ThCr2Si2-type LaPd2As2; rev-vdW-DF2; formation energy from the elements: -0.91 eV/atom
chalcopyrite copper aluminum selenide; optB86b-vdW; length of lattice vector a: 5.616 angstrom; unit cell dimension c: 11.090 angstrom; vs measured: a = 5.606, c = 10.9 Å (powder)